Computed values

monoclinic Ga$_3$InFe$_2$Mn$_{10}$ (Pm, #6) by GGA-PBE => lattice parameter along the a axis 4.682 Å, b-axis lattice constant 4.624 Å, c 9.328 Å, conventional-cell β 90.40 °
monoclinic MnAu$_2$SiO$_4$ (Pc, #7) by PBE+U => enthalpy of formation -1.7 eV atom⁻¹
HfRu2N3 (P-3m1) by GGA-PBEsol (remark: doubtful) => enthalpy of formation -0.3 eV atom⁻¹
TaTiRu2 (P4/mmm), +3% biaxial strain in the (100) plane by MACE-MPA-0 (machine-learned potential) => ΔE vs. the undeformed cell 27.64 meV atom⁻¹, mean in-plane stress (negative in compression) 10.20 GPa
PbZrO3 (Amm2), +3.38% shear strain between [001] and [010] by HSE06@PBE => calculated bandgap 3.6 eV
TmFe4As2 (P42/mnm) by GGA-PBE => enthalpy of formation -0.4 eV atom⁻¹
orthorhombic AuBi$_3$Ag$_3$Sb (Pmm2, #25), lattice fixed to that of Ag$_3$In$_3$AuSb by GGA-PBE => density of states N(E) averaged over approximately E$_F$ ± 0.2 eV 0.323 states/eV per atom
Hf3S4Se2, sheet, -0.5% uniaxial strain in its plane, at right angles to a shortest lattice vector by GGA-PBE => in-plane transverse strain 0.096 %
Sr2ZrTiO6 (I4/m), +3% biaxial strain in the (110) plane by GGA-PBEsol => c 8.327 Å, density ρ 5.115 g/cm³, mean nearest-neighbor separation 2.123 Å, shortest O nearest-neighbour distance 1.924 Å, longest O bond length in the first coordination shell 2.131 Å, strain component in the direction normal to (110) -1.593 %
CrAs (Pnma), -1.6% biaxial strain in the (100) plane by PET-OMat-S (machine-learned potential) => mean atomic volume 15 Å3/atom [observed: unstrained CrAs (Pnma): volume 15.57 Å³/atom (diffraction)]
In3GaSb4 (P3m1) by PET-MAD-S 1.6 (machine-learned potential) => mean atomic volume 33 Å3/atom
HgZnSeTe (Amm2) by PET-OMat-S (machine-learned potential) => lowest q = 0 optical phonon frequency ν$_{opt}$ (minus sign if imaginary) -89.00 1/cm